Simulation summary

A selenium-on-sulfur substitution (next to 3 Cd and 1 Hg) in ordered Cd0.5Hg0.5S (R3m) (on 1 of 14 sublattice sites) was studied in hybrid DFT (HSE06), where its theoretical widest gap near the Fermi level equals 1.177 eV and its theoretical gap between filled and empty levels equals 1.177 eV.
The (0001) surface of hcp Sc (P63/mmc) (5.1 Å film) was studied in DFT (PBEsol), where its work function equals 3.4 eV. In experiments on Sc (hcp, P63/mmc), the work function is 3.5 eV.
Cr2N5Ti3 (C2/m) was studied in DFT (PBEsol), where its magnetic moment equals 0.4 μB/atom.
A (100)-oriented surface of ordered In0.8Ga0.2As (Imm2) (8.6 Å slab) was studied in hybrid DFT (HSE06), where its electron affinity equals 3.9 eV.
Within DFT (PBEsol), I substituting for Se in pyrite-type CdSe2 (Pa-3) (1 in 16) is found to have a theoretical widest gap near the Fermi level of 0.209 eV and a theoretical gap between filled and empty levels of 0.209 eV.
Within AM05, a (001)-oriented surface of crocoite (CrO4Pb) (10.4 Å slab) (remark: doubtful) is found to have an electron affinity of 5.4 eV.
Within DFT (PBE), a (11-20)-oriented surface of As3Ga2In3Sb2 (R3m) (4.4 Å slab) is found to have a theoretical smallest direct gap of 1.500 eV.
Within DFT (r2SCAN), a sheet of InTe (P63/mmc) (2-layer) is found to have an electron affinity of 4.1 eV.
A neutral Nb vacancy in Nb2CSn MAX phase (P63/mmc) (32-atom cell, from the pure elements) was studied in DFT (PBE) (remark: doubtful: it includes the strain energy of another functional's geometry), where its formation energy equals 2.4 eV.
Within HSE06@PBE, a (11-20)-oriented surface of LaLuO3 (P3m1) (7.5 Å slab) is found to have a theoretical smallest direct gap of 4.712 eV. Experiment gives bulk LaLuO3 (perovskite, Pnma) an optical gap of 5.6 eV.
A sheet of CrGeTe3 (R-3) (layer count 1) was studied in DFT (LDA), where its ionization potential equals 5.1 eV.
zinc-blende AlP (F-43m) was studied in PET-OMat-S (machine-learned potential), where its volume equals 21 Å³/atom.
Within DFT (PBE), Al2C3Ti5 (R-3m) is found to have a lattice constant a of 3.074 Å and a lattice constant c of 48.55 Å. As measured, it has a = 3.064, c = 48.23 Å (powder, X-ray diffraction).
Within DFT (PBE), the (10-10) surface of TiO (P-62m) (11.4 Å film) is found to have a work function of 3.1 eV. In experiments on TiO (phase not stated), the work function is 4.7 eV (photoemission spectroscopy).
Within PBE+D3(BJ), Nb2NiS5 (Cmcm) is found to have a density of states within about 0.4 eV of the Fermi level of 0.281 states/eV per atom.
A (010)-oriented surface of O3TlV (Pbcm) (16.4 Å slab) was studied in AM05, where its electron affinity equals 4.0 eV.
Within DFT (PBEsol), a neutral N interstitial in HfZr3CN3 (Amm2) (32-atom cell) is found to have a density of states within about 0.4 eV of the Fermi level of 0.259 states/eV per atom.
A (0001) film of N4Si3 (about 7 Å thick, with antimony in place of the outermost nitrogen) was studied in HSE06@PBE, where its theoretical smallest direct gap equals 2.402 eV.
GeMoSi (I4mm) was studied in DFT (PBEsol), where its bulk modulus equals 199 GPa.
Within Stillinger-Weber (force field), ordered Cd0.5Zn0.5Se (P-4m2) is found to have a volume of 25 Å³/atom.
Within DFT (PBEsol), a bismuth-on-germanium substitution (site 1 of 6) in Ge6Si (P-1) (on 1 of 24 sublattice sites) (remark: doubtful: it includes the strain energy of another functional's geometry) is found to have a substitution energy of 1.1 eV.
ordered HgS0.5Se0.5 (P3m1) was studied in DFT (PBEsol), where its volume equals 27 Å³/atom.
Within DFT (PBEsol), a (001)-oriented surface of orthorhombic CoTe2 (9.8 Å slab) is found to have a work function of 4.8 eV.
Within DFT (PBE), a (001)-oriented surface of β-Sn (4.0 Å slab) is found to have a work function of 4.4 eV. As measured, Sn (I41/amd) has a work function of 4.42 eV.